hybrid DFT (HSE06) gives rhombohedral InGeTe3 in R-3, no. 148 a calculated direct gap E_g^dir of 1.28 eV, a calculated energy gap including spin-orbit interaction of 0.95 eV and a calculated smallest same-k valence-to-conduction gap with SOC of 1.00 eV.
hybrid DFT (HSE06) predicts that triclinic C8H20AlN3 in P-1, no. 2 has a calculated direct gap E_g^dir of 5.57 eV and a calculated energy gap including spin-orbit interaction of 5.51 eV.
hybrid DFT (HSE06) predicts that AgOF2 in C2 has a calculated direct gap E_g^dir of 2.51 eV.
DFT (r2SCAN) predicts that monoclinic BaAlTaO5 in C2/c, no. 15 has a calculated direct gap E_g^dir of 4.23 eV and a calculated energy gap including spin-orbit interaction of 4.12 eV.
r²SCAN+rVV10 gives tetragonal Rb4GaBr5 in I4, no. 79 a calculated direct gap E_g^dir of 3.86 eV.
hybrid DFT (HSE06) predicts that monoclinic Na2In2B2P4O16(OH)2 in P21/c, no. 14 has a calculated direct gap E_g^dir of 6.36 eV and a calculated energy gap including spin-orbit interaction of 6.30 eV.
hybrid DFT (HSE06) predicts that triclinic C9H25NOPbSi2 in P-1, no. 2 has a calculated direct gap E_g^dir of 4.41 eV, a calculated energy gap including spin-orbit interaction of 4.21 eV and a calculated smallest same-k valence-to-conduction gap with SOC of 4.23 eV.
hybrid DFT (HSE06) predicts that rhombohedral lanthanum lutetium oxide in R-3c, no. 167 has a calculated direct gap E_g^dir of 5.65 eV, a calculated energy gap including spin-orbit interaction of 5.61 eV and a calculated smallest same-k valence-to-conduction gap with SOC of 5.61 eV. Experiment gives LaLuO3 (Pnma) an optical gap of 5.6 eV (at an unstated temperature, on a single crystal). Experiment gives LaLuO3 (perovskite, Pnma) an optical gap of 5.6 eV.
hybrid DFT (HSE06) gives orthorhombic FrLiAmO3 in Cmcm, no. 63 a calculated direct gap E_g^dir of 1.58 eV.
hybrid DFT (HSE06) gives rhombohedral RaPuF6 in R-3m, no. 166 a calculated direct gap E_g^dir of 3.97 eV.
hybrid DFT (HSE06) gives triclinic C22H32CuF2N4O6 in P-1, no. 2 a calculated direct gap E_g^dir of 4.33 eV.
hybrid DFT (HSE06) gives C13H11N3O7 in P21 a calculated direct gap E_g^dir of 2.74 eV and a calculated energy gap including spin-orbit interaction of 2.74 eV.
GW (G0W0 from r²SCAN) predicts that α-chromia has a calculated direct gap E_g^dir of 3.51 eV, a calculated energy gap including spin-orbit interaction of 3.45 eV, a quasiparticle residue at the top of the valence band of 0.70 and a spectral weight of the quasiparticle peak at the CBM of 0.70. Experimentally, it has a band gap of 3.5 eV (eskolaite). Experimentally, Cr2O3 (corundum, R-3c) has a smallest direct gap of 3.2 eV (film, 300 K, UV-Vis-IR absorption).
hybrid DFT (HSE06) predicts that AgBiIn4Se8 in R3m has a calculated direct gap E_g^dir of 0.65 eV, a calculated energy gap including spin-orbit interaction of 0.14 eV and a calculated smallest same-k valence-to-conduction gap with SOC of 0.57 eV.
hybrid DFT (HSE06) gives monoclinic RbAgYF5 in C2/c, no. 15 a calculated direct gap E_g^dir of 4.85 eV and a calculated energy gap including spin-orbit interaction of 4.78 eV.
GW (G0W0 from r²SCAN) predicts that orthorhombic aluminum tetraoxycarbide in Cmc21, no. 36 has a calculated direct gap E_g^dir of 6.39 eV, a quasiparticle residue at the top of the valence band of 0.80 and a spectral weight of the quasiparticle peak at the CBM of 0.85.